When orthorhombic GeS2 (space group Fdd2) is calculated with r2SCAN0, the volume is 27.7 Å³/atom. In the lab, it shows a volume of 24.82 Å³/atom (diffraction). We ran RPBE on Ag2I3O11V (space group Pbca) (remark: it relaxed far from the starting structure) and found that its volume is 21.7 Å³/atom. When BrInSb2Se4 (space group C2/m) is calculated with r2SCANh, the formation energy is -0.52 eV/atom. When L21 Pd2SnZr is calculated with LDA, the formation energy is -0.77 eV/atom. We ran r²SCAN on GeIn2Li2Se6 (space group Cc) and found that its formation energy is -0.84 eV/atom. We ran vdW-DF3-opt2 on wurtzite CdSe (space group P63mc) and found that its formation energy is -0.56 eV/atom. Experiment gives CdSe (P63mc) a formation enthalpy of -144.8 kJ/mol (hexagonal, 298 K). When 1T-Se2V is calculated with revPBE+D3, Reuss's bound, as under hydrostatic pressure, the bulk modulus is 55 GPa. Experiment gives Se2V (P-3m1) a bulk modulus of 46.5 GPa (1T trigonal, 300 K, high-pressure powder x-ray diffraction). When B6ClK3O10 (space group R3m) is calculated with BEEF-vdW, the volume is 13.6 Å³/atom. In the lab, it shows a volume of 12.99 Å³/atom (296 K, diffraction). We ran AM05 on L12 LuPd3 and found that its lattice constant a is 4.018 Å. Experimentally, it has a = 4.036 Å (diffraction). When B33 NiZr is calculated with rev-vdW-DF2, the volume is 16.5 Å³/atom. When it is measured, the volume is 16.65 Å³/atom (diffraction). When calcite CaCO3 (space group R-3c) is calculated with PBEsol (remark: of the electrons alone, at long wavelengths), the refractive index is 1.67 and the birefringence is 0.189. Measurements on it find a refractive index of 1.601 (calcite, single crystal, at 589 nm, mean of the principal indices) and a size of the birefringence of 0.172 (calcite, optically negative). When tetragonal RhTi is calculated with r2SCAN+D3, the volume is 14.5 Å³/atom. In the lab, it shows a volume of 14.60 Å³/atom (diffraction). When dolerophanite (Cu2O5S) is calculated with HSE06+D3 (remark: in its own antiferromagnetic order), the magnetic moment is 0.00 μB/atom. Experimentally, CuS0.5O2.5 (alloy, C2/m) has a saturation moment per atom of 0.0575 μB (along b, 1.5 K, neutron diffraction). When LaFe4Sb12 (space group Im-3) is calculated with PBE+U, the spin moment of Fe is 2.35 μB. We ran HISS on K2Hg3Sn2S8 (space group Aea2) (on the r2SCAN+rVV10 structure) and found that its calculated least direct gap is 3.37 eV. When tetragonal CaO4W is calculated with r2SCAN0, the Debye temperature is 361 K. In experiments on it, the Debye temperature is 349.1 K (tetragonal, 293 K, from elastic constants, Hill average of single-crystal elastic constants).